First-principles data

At the GGA-PBEsol level, the Zn_Li defect (next to 1 As, 3 Li and 2 Sb) in As1 Cs2 Li4 Sb1 [Pmm2] (1 in 16) shows a computed widest gap near the Fermi level of 0.632 eV and a computed gap between filled and empty levels of 0.000 eV.
According to DFT-LDA, Te1 Zn1 [P6₄22] has a computed widest gap near the Fermi level of 0.265 eV and a computed gap between filled and empty levels of 0.265 eV. As measured, Te1 Zn1 (F-43m) has a band gap of 2.39 eV (2 K).
According to GGA-PBEsol, the Si_Al defect (site 1 of 2) in Al1 Ga2 P3 [Pm] (1 in 4) has a computed widest gap near the Fermi level of 1.230 eV and a computed gap between filled and empty levels of 0.000 eV.
At the HSE level, N substituting for O (site 5 of 7) in SrV2P4O14 [P-1] (1 in 28) (remark: doubtful) shows a computed widest gap near the Fermi level of 3.154 eV.
At the r²SCAN level, the neutral V_Al defect (site 6 of 6) in ordered Ga₀.₂₅Al₀.₇₅As [P3m1] (64-atom cell) (remark: doubtful: the moment doesn't fit the electron count, so bands are partly filled on this k-mesh) shows a computed widest gap near the Fermi level of 0.966 eV and a computed gap between filled and empty levels of 0.000 eV. Experiment gives undoped Ga0.25Al0.75As (alloy, F-43m) a band gap of 2.0 eV (300 K, indirect, Schottky barrier photoresponse).
At the r2SCAN+rVV10 level, the C_Se defect in 2H-WSe₂ (1 in 16) shows a computed widest gap near the Fermi level of 0.219 eV and a computed gap between filled and empty levels of 0.219 eV. Measurements on undoped WSe2 (P63/mmc) find a band gap of 1.2 eV (indirect).
According to GGA-PBEsol, the S_O defect (site 1 of 2) in Ba2 O3 Sr1 [Fddd] (1 in 12) has a computed widest gap near the Fermi level of 2.282 eV and a computed gap between filled and empty levels of 2.282 eV.
At the HSE level, the N_Ge defect in Ge1 Si11 [R3] (1 in 4) shows a computed widest gap near the Fermi level of 0.401 eV and a computed gap between filled and empty levels of 0.000 eV.